{"compound": "GaInZn", "system": "(001) slab, film thickness ~12 Å, plane indexed on the ordered lattice, Pb replacing the outermost Ga atoms", "method": "PBEsol", "work function Φ [eV]": 3.86}
{"compound": "Zn4Cu2Mg", "space_group": "R-3m", "system": "(0001) surface plane, thickness t = 12.4 Å", "method": "LDA", "work function Φ [eV]": 4.18}
{"compound": "Mg4Rh5Ge", "space_group": "P4/mmm", "system": "(110) surface, 8.6 Å film", "method": "vdW-DF3-opt2", "work function Φ [eV]": 4.59}
{"compound": "AlGa3Ba", "space_group": "I4mm", "system": "(100) surface plane, thickness t = 6.8 Å", "method": "rev-vdW-DF2", "work function Φ [eV]": 3.75}
{"compound": "Cu8Ti", "space_group": "I4/mmm", "system": "(100) surface plane, thickness t = 7.7 Å", "method": "OFR2", "work function Φ [eV]": 4.57}
{"compound": "ZnIr5W4", "space_group": "P4/mmm", "system": "(110) surface plane, thickness t = 7.8 Å", "method": "r²SCAN", "work function Φ [eV]": 4.91}
{"compound": "PdPt2LaSi2", "space_group": "P-3m1", "system": "(11-20) surface plane, thickness t = 10.5 Å", "method": "HSEsol", "work function Φ [eV]": 4.31}
{"compound": "Hf2TaMoSi2", "space_group": "Pmn21", "system": "(100) surface, 7.0 Å film", "method": "LDA", "work function Φ [eV]": 4.22}
{"compound": "RhIr2Fe", "system": "(100) slab, approximately 8 Å in thickness, {110}-oriented in the parent tetragonal frame, cobalt in place of the outermost iron", "method": "PBEsol", "work function Φ [eV]": 5.29}
{"compound": "TiZrAs2", "space_group": "P63mc", "system": "(11-20) surface plane, thickness t = 5.5 Å", "method": "HSE06", "work function Φ [eV]": 4.12}
{"compound": "Ti", "space_group": "P6/mmm", "system": "(10-11) surface, 15.9 Å film", "method": "r²SCAN", "work function Φ [eV]": 4.01, "expt.": "Ti (P63/mmc): work function 4.33 eV"}
{"compound": "ZnCuPt2Sc4", "space_group": "R-3m", "system": "(11-20) surface plane, thickness t = 9.2 Å", "method": "r²SCAN", "work function Φ [eV]": 3.65}
{"compound": "Mo3TaTi", "space_group": "Fmm2", "system": "(010) surface plane, thickness t = 9.1 Å", "method": "r²SCAN+SOC", "work function Φ [eV]": 4.66}
{"compound": "In4AgAu", "space_group": "P4/mmm", "system": "(101) surface plane, thickness t = 7.6 Å", "method": "r²SCAN", "work function Φ [eV]": 4.00}
{"compound": "SnIn2Au3", "space_group": "P21/m", "system": "(010) surface plane, thickness t = 5.8 Å", "method": "HSE06", "work function Φ [eV]": 4.30}
{"compound": "Al12V", "space_group": "Im-3", "system": "(001) surface plane, thickness t = 3.8 Å", "method": "r²SCAN", "work function Φ [eV]": 4.11}
{"compound": "ZnCo2Y3", "space_group": "P4/mmm", "system": "(110) surface plane, thickness t = 9.4 Å", "method": "LDA", "work function Φ [eV]": 2.90}
{"compound": "Sn2Ni3", "space_group": "R-3m", "system": "(10-11) surface plane, thickness t = 13.2 Å", "method": "r²SCAN+rVV10", "work function Φ [eV]": 4.59}
{"compound": "V2MoTe6", "space_group": "C2/m", "system": "sheet, 1 layer", "method": "r²SCAN+D3(BJ)", "work function Φ [eV]": 4.79}
{"compound": "Hf4O", "space_group": "Fdd2", "system": "(110) surface plane, thickness t = 14.9 Å", "method": "HSE06", "work function Φ [eV]": 3.43}
{"compound": "Re2CoO8", "space_group": "P-3m1", "system": "2D slab, 1L", "method": "rev-vdW-DF2", "work function Φ [eV]": 7.00}
{"compound": "Ti3Sb", "space_group": "I4/mcm", "system": "(101) surface plane, thickness t = 9.3 Å", "method": "LDA", "work function Φ [eV]": 3.77}
{"compound": "InPdPtY", "system": "(110) slab, around 12 Å in thickness", "method": "HISS", "work function Φ [eV]": 3.62}
{"compound": "Ir2FeTi3", "space_group": "P4/mmm", "system": "(101) surface plane, thickness t = 8.4 Å", "method": "HSE06", "work function Φ [eV]": 3.54}